DFT results

Task: estimate the DFT-HSE06 result for orthorhombic CsSnBr3 (Pnma) (remark: without LO-TO splitting).
Answer: highest phonon wavenumber at q = 0 (without LO–TO splitting) 182 1/cm

Q: What does DFT-r2SCAN give for ZnSc4P4S (R3m) (remark: without LO-TO splitting)?
A: The highest phonon wavenumber at q = 0 (without LO–TO splitting) is 404 1/cm.

Task: estimate the DFT-r2SCAN result for Ga<sub>7</sub>P<sub>2</sub>Sb<sub>5</sub> (R3m) (remark: without LO-TO splitting).
Answer: highest phonon wavenumber at q = 0 (without LO–TO splitting) 350 1/cm

Task: estimate the DFT-PBEsol result for Ti<sub>4</sub>CdAg (P4/mmm) (remark: without LO-TO splitting).
Answer: highest phonon wavenumber at q = 0 (without LO–TO splitting) 282 1/cm

Q: What does DFT-r2SCAN give for MgV<sub>2</sub>Te<sub>4</sub> (C2/m) (remark: without LO-TO splitting)?
A: The highest phonon wavenumber at q = 0 (without LO–TO splitting) is 259 1/cm.

Task: estimate the DFT-r2SCAN result for Hg<sub>4</sub>SnSe<sub>5</sub> (I4/mmm) (remark: without LO-TO splitting).
Answer: highest phonon wavenumber at q = 0 (without LO–TO splitting) 154 1/cm

Task: estimate the r2SCAN+D3(BJ) result for Cr<sub>2</sub>S<sub>3</sub>Se (P3m1) (remark: without LO-TO splitting).
Answer: highest phonon wavenumber at q = 0 (without LO–TO splitting) 513 1/cm

Q: What does EAM (force field) give for Pd<sub>3</sub>AgCu<sub>2</sub> (P-3m1) (under +3.6% shear between [11-20] and [0001]) (remark: without LO-TO splitting)?
A: The highest phonon wavenumber at q = 0 (without LO–TO splitting) is 236 1/cm.

Experimentally, unstrained CaO (Fm-3m) has a highest zone-centre phonon of 311 cm⁻¹.
Task: estimate the PBEsol0 result for rock salt calcium oxide (biaxial ε<sub>∥</sub> = +2%, (110) plane) (remark: without LO-TO splitting).
Answer: highest phonon wavenumber at q = 0 (without LO–TO splitting) 286 1/cm

Task: estimate the PET-OMat-S (machine-learned potential) result for MnGeN<sub>2</sub> (manganese germanium nitride) (P6<sub>3</sub>/mmc) (remark: without LO-TO splitting).
Answer: highest phonon wavenumber at q = 0 (without LO–TO splitting) 652 1/cm

Q: What does SevenNet-0 (machine-learned potential) give for Ni2AuAl (P4/mmm) (remark: without LO-TO splitting)?
A: The highest phonon wavenumber at q = 0 (without LO–TO splitting) is 272 1/cm.

Task: estimate the DFT-PBEsol result for Cs<sub>2</sub>Li<sub>2</sub>Cd<sub>2</sub>Te<sub>3</sub>Se (C2) (remark: without LO-TO splitting).
Answer: highest phonon wavenumber at q = 0 (without LO–TO splitting) 304 1/cm

Task: estimate the DFT-r2SCAN result for Al<sub>4</sub>PAs<sub>3</sub> (Pmm2) (-1.5% axial strain in the [001] direction) (remark: without LO-TO splitting).
Answer: highest phonon wavenumber at q = 0 (without LO–TO splitting) 423 1/cm

Task: estimate the DFT-r2SCAN result for Rb2NaInF6 (I4/m) (+2.4% biaxial strain in the (110) plane) (remark: doubtful; without LO-TO splitting).
Answer: highest phonon wavenumber at q = 0 (without LO–TO splitting) 503 1/cm

In the lab, SiC (3-layer polytype, F-43m) at ambient pressure shows a highest zone-centre phonon of 795 cm⁻¹ (Raman).
Q: What does BEEF-vdW give for SiC (silicon carbide) (Cmmm) (external pressure of 3 GPa) (remark: doubtful: the k-mesh, or the interpolation on it, may be too coarse; without LO-TO splitting)?
A: The highest phonon wavenumber at q = 0 (without LO–TO splitting) is 1425 1/cm.

Q: What does DFT-HSE06 give for Sn<sub>3</sub>NiN (Cmcm) (remark: without LO-TO splitting)?
A: The highest phonon wavenumber at q = 0 (without LO–TO splitting) is 302 1/cm.